Calculated properties

| Compound | Space group | System | Method | Result | observed |
|---|---|---|---|---|---|
| SnGePb6 | Pmm2, No. 25 | - | r²SCAN | unit-cell edge length a 4.743 Å; unit-cell parameter b 4.757 Å; c 13.66 Å; ρ 7.726 g/cm3; mean nearest-neighbour (NN) spacing 2.893 Å; smallest first-neighbour distance of lead 2.807 Å | - |
| Tl4SnSe8 | R3m, No. 160 | - | r²SCAN | unit-cell edge length a 8.156 Å; c 19.90 Å; ρ 6.814 g/cm3; mean nearest-neighbour (NN) spacing 2.707 Å; smallest first-neighbour distance of selenium 2.667 Å; distance from selenium to the furthest atom in its first coordination sphere 2.953 Å | - |
| Hf2TiNi4Ge4 | Immm, No. 71 | uniaxial strain ε = -0.8% along [010] | r²SCAN | unit-cell edge length a 3.889 Å; unit-cell parameter b 6.363 Å; c 12.75 Å; ρ 9.788 g/cm3; mean nearest-neighbour (NN) spacing 2.457 Å; smallest first-neighbour distance of germanium 2.347 Å | - |
| antifluorite magnesium silicide | - | - | r²SCAN | unit-cell edge length a 6.328 Å; ρ 2.010 g/cm3; mean nearest-neighbour (NN) spacing 2.740 Å; smallest first-neighbour distance of silicon 2.740 Å; distance from silicon to the furthest atom in its first coordination sphere 2.740 Å | a = 6.338 Å, density = 1.94 g/cm³ (cubic, 298 K) |
| Ge5SiC4 | Cm, No. 8 | - | GGA-PBEsol | unit-cell edge length a 9.689 Å; unit-cell parameter b 3.177 Å; c 9.552 Å; ρ 5.215 g/cm3; mean nearest-neighbour (NN) spacing 1.901 Å; β angle of the conventional unit cell 108.0 ° | - |
| MgZnHg2Te4 | I-42m, No. 121 | (001) in-plane biaxial strain of +2% | HSE | unit-cell edge length a 6.580 Å; c 12.45 Å; ρ 6.168 g/cm3; mean nearest-neighbour (NN) spacing 2.743 Å; smallest first-neighbour distance of zinc 2.685 Å; distance from zinc to the furthest atom in its first coordination sphere 2.685 Å | - |
| BaHgAsF | P4/nmm, No. 129 | - | r²SCAN | unit-cell edge length a 4.485 Å; ρ 7.658 g/cm3; mean nearest-neighbour (NN) spacing 2.742 Å; smallest first-neighbour distance of barium 2.664 Å; distance from barium to the furthest atom in its first coordination sphere 2.664 Å | - |
| Ti4CoNi3Si4 | Pm, No. 6 | uniaxial strain ε = -1.5% along [010] | r²SCAN | unit-cell edge length a 6.156 Å; unit-cell parameter b 3.587 Å; c 6.985 Å; ρ 5.800 g/cm3; mean nearest-neighbour (NN) spacing 2.369 Å; smallest first-neighbour distance of titanium 2.559 Å | - |